Zn2AgZr [#225] by HSEsol+SOC => theoretical band gap 0.00 eV
In5GaP2Bi4 [#5] by HSE06 => cell volume per atom 32.4 Å3/atom
Mg2NbIn [P4/mmm] by GGA-PBEsol (remark: without LO-TO splitting) => maximum zone-center phonon frequency (no LO-TO splitting) 301 cm-1
RaNaSF [P4/nmm] by GGA-PBEsol => incompressibility 41 GPa
Al3InSe4 [Pm-3m], +0.8% uniaxial strain along [110] by TM (remark: doubtful) => density of states within about 0.2 eV of the Fermi energy 0.472 states/eV per atom
GaZrHf [#194] by GGA-PBEsol => lowest zone-center optical phonon frequency (negative if imaginary) 73.80 cm-1, phonon-limited in-plane resistivity ρ_ab at 300 K 73.07 uOhm cm, c-axis ρ_e-ph at 300 K 29.83 uOhm cm, λ_ep 0.760, mean free path of electrons at 300 K 2.279 nm
Rb2GeF4Br2 [#139], +0.75% isotropic strain within the (100) plane by GGA-PBEsol => strain energy per atom 0.256 meV atom⁻¹, avg. in-plane stress (+ = tension) 0.217 GPa
TiAgZnGa [Pmmm] by PET-OMat-S (machine-learned potential) => incompressibility 100 GPa
silver tetracyanoborate (AgBC4N4) [#215], uniaxially strained by -2% along [001] by HISS => theoretical band gap 6.66 eV
Sn2GeS2Se4 [#156] by PET-OMAD-S+D3(BJ) (machine-learned potential) (remark: doubtful: it relaxed to a cell whose proportions differ from the given one's by over 8%; without LO-TO splitting) => maximum zone-center phonon frequency (no LO-TO splitting) 320 cm-1
1T-tin(IV) sulfide, +3.6% shear deformation between [0001] and [11-20] by rev-vdW-DF2 => strain energy per atom 0.960 meV atom⁻¹, stress in shear 0.372 GPa
AuMg3Ca2 [#166] by r²SCAN+SOC (remark: doubtful: it includes the strain energy of another functional's geometry) => formation energy from the elements -0.34 eV per atom
V2TaC3 [#187] by AM05 => total magnetic moment per atom 0.17 μB per atom
SnPb2Cl6 [#166] by rVV10 => incompressibility 21 GPa
CaLi2OTe [#123], fixed Li2CaOSe cell by MS-PBEl => theoretical E_g (direct) 2.052 eV
Rh3V [#166] by SevenNet-0 (machine-learned potential) => cell volume per atom 13.9 Å3/atom [experiment: Rh3V (Pm-3m): volume 13.66 Å³/atom (diffraction)]